{"formula": "monoclinic Sr2CaIrS6", "sg": "P2_1/c", "xc": "r2SCAN meta-GGA", "heat of formation [eV atom⁻¹]": -1.43}
{"formula": "cubic Lu6In2O", "sg": "Fm-3m", "xc": "MACE-MPA-0 (machine-learned potential)", "heat of formation [eV atom⁻¹]": -0.91}
{"formula": "Ga3In2SbN3As3", "sg": "P31m", "xc": "DFT-LDA", "remark": "doubtful: it includes the strain energy of another functional's geometry", "heat of formation [eV atom⁻¹]": -0.05}
{"formula": "cubic KSnTa2O6", "sg": "Fm-3m", "xc": "r2SCAN meta-GGA", "heat of formation [eV atom⁻¹]": -2.54}
{"formula": "Li3NbS2Se2", "sg": "Cmm2", "xc": "DFT (PBEsol)", "heat of formation [eV atom⁻¹]": -1.05}
{"formula": "rhombohedral RhBO3", "sg": "R-3c", "xc": "TM", "heat of formation [eV atom⁻¹]": -1.61}
{"formula": "tetragonal AuInTeSe", "sg": "P4mm", "xc": "PBEsol+D3", "remark": "doubtful: it includes the strain energy of another functional's geometry", "heat of formation [eV atom⁻¹]": -0.19}
{"formula": "orthorhombic YCu", "sg": "Cmcm", "experimental value": "YCu (Pm-3m): formation enthalpy -39 kJ/mol, or -0.2 eV/atom", "xc": "optB88-vdW", "heat of formation [eV atom⁻¹]": -0.32}